Calculated properties

## HgAg6Cl8 (Fm-3m)
PBEsol results
D_calc: 5.811 g/cm^3
mean distance to the closest neighbouring atom: 2.699 angstrom
cell length a: 10.89 angstrom
⟨dNN⟩ (Hg site, 6-fold coordination): 2.670 angstrom

## wurtzite copper(I) chloride (P63mc, hexagonal), biaxially strained by +0.5% in the (0001) plane
PBE results
calculated band gap: 0.53 eV
experimental value: unstrained CuCl (F-43m): band gap 3.42 eV (single crystal, direct)

## niobium bismuth antimonide Nb6BiSb (Pm-3, cubic)
PBEsol results
calculated band gap: 0.00 eV

## Na2NiO2 (Immm), +3% uniaxial strain along [100]
PBEsol results
longest Ni–neighbour distance in the first coordination sphere: 1.894 angstrom
average transverse strain: -0.532 %

## B2AsSb (R3m, rhombohedral)
optB88-vdW results
volume: 16.3 Å³ per atom

## Au3Cu5Sn8 intermetallic (Pm, monoclinic)
r2SCAN+SOC results
remark: doubtful: it includes the strain energy of another functional's geometry
formation energy per atom: -0.05 eV per atom

## barium carbonate (BaCO3) (P63/mmc, hexagonal)
SCAN results
remark: doubtful: it includes the strain energy of another functional's geometry
ΔE (vs. Pnma phase): 88.41 meV/atom

## zinc lanthanum scandium oxide ZnLaScO4 (I4mm, tetragonal)
CHGNet 0.3.0 (machine-learned potential) results
wavenumber of the lowest-lying optical phonon at the Brillouin zone centre (negative if imaginary): -227.4 cm^-1

## ordered Sn0.5Ge0.25Si0.25O2 (I-4, tetragonal), +1.5% (100) biaxial strain, out-of-plane dimension fixed
PBEsol+D3 results
calculated Eg^dir: 1.128 eV

## lithium hexafluorobismuthate (LiBiF6) (R-3, rhombohedral)
optB88-vdW results
volume: 12.6 Å³ per atom
experimental value: volume 13.55 Å³/atom (diffraction)

## AsSbS3, isolated sheet
PBEsol results
remark: doubtful
E_vac − E_VBM: 5.87 eV

## Co2Pd intermetallic (Cmcm, orthorhombic), moments aligned ferromagnetically
PBEsol results
cell length a: 2.590 angstrom
b lattice parameter: 13.48 angstrom
lattice constant c: 4.148 angstrom
D_calc: 10.29 g/cm^3
mean distance to the closest neighbouring atom: 2.461 angstrom

## Sr3PCl3 (Pm-3m, cubic), cell parameters taken from Ca3PCl3
PET-OMat-S (machine-learned potential) results
wavenumber of the lowest-lying optical phonon at the Brillouin zone centre (negative if imaginary): -33.42 cm^-1

## AgPb3 (Pm-3m)
r²SCAN results
remark: doubtful
average Fermi velocity: 5.523 10⁵ m/s

## CuAu-ordered GaP0.5As0.5
MACE-MPA-0 (machine-learned potential) results
elastic constant C44: 51.81 GPa
Poisson's ratio from the Hill-averaged bulk and shear moduli: 0.269
Vickers hardness (empirical model): 6.289 GPa
isotropic aggregate VP: 5.357 km s⁻¹
polycrystalline transverse sound velocity: 3.013 km s⁻¹
elastic-constant Debye temperature TD: 355.1 K

## Mg3Cd4SeTe6 (Cm, monoclinic), biaxially strained by -1% in the (001) plane
PBEsol+D3 results
E_strain: 0.853 meV/atom
half-trace of the in-plane stress tensor (compression negative): -0.439 GPa

## fluorite-type titanium hydride, biaxially strained by -1.5% in the (110) plane
PET-OMat-S (machine-learned potential) results
volume: 7.2 Å³ per atom
experimental value: unstrained TiH2 (Fm-3m): volume 7.42 Å³/atom (diffraction)

## B1 cerium antimonide, biaxially strained by +1% in the (001) plane
PBEsol results
average Fermi velocity: 0.673 10⁵ m/s
maximum local spin moment: 0.721 μ_B
E_strain: 2.970 meV/atom
half-trace of the in-plane stress tensor (compression negative): 1.586 GPa
experimental value: unstrained CeSb (magnetically ordered phases, Fm-3m): ordered moment 2 μB (for Ce, quoted from earlier experiments)

## Mo4Se4TeS3 (Cm), +3% uniaxial strain along [100], other dimensions held
GFN1-xTB (tight binding) results
conduction-band effective mass: 0.94 m0

## InAlBN3 (P3m1, trigonal), cell parameters taken from GaAlBN3
rev-vdW-DF2 results
mean distance to the closest neighbouring atom: 1.767 angstrom
⟨dNN⟩ (In site, 3-fold coordination): 2.015 angstrom

## ordered Cd0.75Zn0.25S (P-43m, cubic)
HSE06@PBE results
calculated Eg^dir: 2.148 eV

## erbium disilicide (ErSi2) (P6/mmm, hexagonal), -3% (0001) biaxial strain, out-of-plane dimension fixed
CHGNet 0.3.0 (machine-learned potential) results
E_strain: 24.19 meV/atom
half-trace of the in-plane stress tensor (compression negative): -8.246 GPa

## ordered Sn0.4Ge0.2Si0.4 (R3m, rhombohedral), biaxially strained by +1% in the (0001) plane
PBEsol results
strain component in the direction normal to (0001): -0.451 %

## Pt4SiGe3 (Pm)
PBEsol results
density of states N(E) averaged over approximately EF ± 0.2 eV: 0.243 states/eV per atom